In experiments on SnSe0.75S0.25 (alloy, Pnma), the band gap is 0.99 eV (77 K). HSE06@PBE gives ordered SnSe₀.₇₅S₀.₂₅ (Pm3̄m, #221) (remark: doubtful: the step to a band edge, which was taken from another method's bands, may not hold here) a calculated bandgap energy of 0.00 eV. r2SCAN+rVV10 predicts that ordered CdS₀.₅Te₀.₅ (R3m, #160) has a calculated bandgap energy of 0.44 eV. PBE+D3(BJ) gives WReSe₄ (P6̄m2, #187) (at 1 GPa) a calculated bandgap energy of 0.00 eV. HSE06@PBE gives ordered Ga₀.₅Al₀.₅N (P3m1, #156) ((0001) biaxial strain, ε_∥ = +2.4%, ε_⊥ = 0) a calculated bandgap energy of 3.76 eV. When In0.75Ga0.25P (P63mc) is measured, the band gap is 1.6 eV (nanostructure, 10 K, photoluminescence assigned to band-to-band emission). HSE06@PBE gives ordered In₀.₇₅Ga₀.₂₅P (P4̄m2, #115) (+1.6% equibiaxial strain in (001)) a calculated bandgap energy of 1.13 eV. r²SCAN predicts that silver cobalt oxide (AgCoO₂) (R3̄m, #166) has a calculated bandgap energy of 0.78 eV. When AgBiS2 (phase not stated) is measured, the optical gap is 0.9 eV (reflectivity). PBEsol+D3(BJ) gives silver bismuth sulfide (AgBiS₂) (R3̄m, #166) (starting from the R3̄m structure) a calculated bandgap energy of 0.31 eV. GGA-PBE predicts that ordered Zr₀.₅Hf₀.₅O₂ (P2₁/m, #11) has a calculated bandgap energy of 4.46 eV.